First-principles data

Ga3P2As in Cm by r2SCAN → cell volume per atom 21.0 A^3/atom
GeSi11 in P-4m2, (001) in-plane biaxial strain of +2.4% by PBE → cell volume per atom 21.3 A^3/atom
barium hydride BaH2 in Pnma by CHGNet 0.3.0 (machine-learned potential) → cell volume per atom 18.8 A^3/atom [observed: volume = 18.54 Å³/atom (diffraction)]
manganese ruthenium palladium nitride Mn6RuPdN2 in P4/mmm, (001) in-plane biaxial strain of +1.5% by SevenNet-0 (machine-learned potential) → cell volume per atom 11.6 A^3/atom
chromium antimonide CrSb2 in Fdd2, (010) in-plane biaxial strain of +3% by PET-OMat-S (machine-learned potential) → cell volume per atom 24.8 A^3/atom [observed: unstrained CrSb2 (Pnnm): volume = 22.59 Å³/atom (diffraction)]
ordered Sn0.125Si0.375Ge0.5 in P-43m, (001) in-plane biaxial strain of +2% by GFN1-xTB (tight binding) → cell volume per atom 24.5 A^3/atom
NaBaHfBiO6 in F-43m by PBE → cell volume per atom 14.8 A^3/atom
KSn4P3O12 in R3c, -2.4% biaxial strain in the (0001) plane by SevenNet-l3i5 (machine-learned potential) (remark: doubtful: this method may have relaxed the cell to another structure than the given one) → cell volume per atom 17.9 A^3/atom [observed: unstrained KSn4P3O12 (R3c): volume = 16.74 Å³/atom (293 K, diffraction)]
NaCrTeS4 in P2/m, -4.5% uniaxial strain along [010] by SevenNet-0 (machine-learned potential) → cell volume per atom 23.2 A^3/atom
K-Zn-Ga compound KZn2Ga in F-43m by r2SCAN → cell volume per atom 21.1 A^3/atom
rubidium manganese palladium fluoride Rb4MnPd3F12 in Cmmm by PBE+U → cell volume per atom 16.3 A^3/atom
Cd4S3Se in Pmm2 by PBE → cell volume per atom 26.9 A^3/atom